Simulation summary

[PW91] rocksalt InAs [Fm3̄m]: near-Fermi-level density of states (DOS, window half-width ≈ 0.2 eV) = 0.621 states/eV per atom, ⟨vF⟩ = 7.726 10⁵ m/s, shear modulus (VRH average) = 26.37 GPa, modulus of elasticity (Hill average) = 69.25 GPa, stiffness matrix element C11 = 131.2 GPa, stiffness matrix element C12 = 26.97 GPa; vs experimental value: InAs (F-43m): shear modulus = 29.5 GPa (isotropic average of measured elastic constants), Young's modulus = 76 GPa (polycrystal)
[r²SCAN] Hf3Co3Ge2Si [P-62m]: near-Fermi-level density of states (DOS, window half-width ≈ 0.2 eV) = 0.507 states/eV per atom, spin polarization near EF = 14.05 %, maximum local spin moment = 0.715 μ_B
[r2SCAN+D3(BJ)] NbHfS₄ [P3̄m1]: near-Fermi-level density of states (DOS, window half-width ≈ 0.2 eV) = 0.375 states/eV per atom
[LDA] Nb₂CoNiSi₂ [R3̄m] (remark: doubtful): near-Fermi-level density of states (DOS, window half-width ≈ 0.2 eV) = 0.517 states/eV per atom
[r²SCAN] CuMgSe₂ [R3m]: near-Fermi-level density of states (DOS, window half-width ≈ 0.2 eV) = 0.582 states/eV per atom, ⟨vF⟩ = 3.593 10⁵ m/s
[PBEsol] Cu₃Zn₂Al₅ [Cm], +2.4% [001] uniaxial strain: near-Fermi-level density of states (DOS, window half-width ≈ 0.2 eV) = 0.291 states/eV per atom, elastic strain energy = 1.313 meV per atom, uniaxial stress (tension positive) = 1.280 GPa
[PBE] hexagonal MnNiGe [P63/mmc], -1.5% uniaxial strain along [1-100]: near-Fermi-level density of states (DOS, window half-width ≈ 0.2 eV) = 0.704 states/eV per atom, spin polarization near EF = -18.05 %, maximum local spin moment = 2.875 μ_B, elastic strain energy = 2.023 meV per atom, uniaxial stress (tension positive) = -3.125 GPa
[PBE] Mn₂FeNi [P4/mmm], (100) plane strained biaxially by +1.5%, remaining dimensions unchanged (remark: doubtful): near-Fermi-level density of states (DOS, window half-width ≈ 0.2 eV) = 1.538 states/eV per atom, ⟨vF⟩ = 2.442 10⁵ m/s, elastic strain energy = 8.021 meV per atom, mean in-plane normal stress in the tension-positive convention = 8.268 GPa
[LDA] Ti₃W₃Ir₂ [Pmm2], ε_biax = +2.4% in the (001) plane: near-Fermi-level density of states (DOS, window half-width ≈ 0.2 eV) = 0.671 states/eV per atom
[PBE+SOC] beta′-AgZn [Pm3̄m], +2% [111] uniaxial strain, lateral dimensions fixed: near-Fermi-level density of states (DOS, window half-width ≈ 0.2 eV) = 0.243 states/eV per atom, ⟨vF⟩ = 14.67 10⁵ m/s
[GFN1-xTB (tight binding)] WNbS₂Se₂ [P6̄m2]: near-Fermi-level density of states (DOS, window half-width ≈ 0.2 eV) = 0.821 states/eV per atom, shear modulus (VRH average) = 12.69 GPa, modulus of elasticity (Hill average) = 35.10 GPa, stiffness matrix element C11 = 79.86 GPa, stiffness matrix element C12 = 59.08 GPa, stiffness matrix element C13 = 21.76 GPa
[LDA (VWN)] ordered CoPdSi₀.₅Ge₀.₅ [P3m1]: near-Fermi-level density of states (DOS, window half-width ≈ 0.2 eV) = 0.642 states/eV per atom
[PBEsol] Mn3Co3GaSn [P4mm]: near-Fermi-level density of states (DOS, window half-width ≈ 0.2 eV) = 1.038 states/eV per atom, spin polarization near EF = -12.16 %, maximum local spin moment = 2.522 μ_B
[PBE] Ru2NiAgAl4 [R-3m]: near-Fermi-level density of states (DOS, window half-width ≈ 0.2 eV) = 0.519 states/eV per atom
[PBEsol] MoSiC₂ [P6₃mc], ε_biax = +2% in the (101̄0) plane: near-Fermi-level density of states (DOS, window half-width ≈ 0.2 eV) = 0.376 states/eV per atom, elastic strain energy = 12.50 meV per atom, mean in-plane normal stress in the tension-positive convention = 8.541 GPa
[PBE] Mn₂CoNi [P4/mmm]: near-Fermi-level density of states (DOS, window half-width ≈ 0.2 eV) = 0.729 states/eV per atom, spin polarization near EF = 45.90 %, maximum local spin moment = 3.286 μ_B, polarization-averaged intraband plasma energy = 4.414 eV, Drude ħω_p (ab-plane component) = 4.504 eV, intraband plasma energy for polarisation parallel to the c axis = 4.230 eV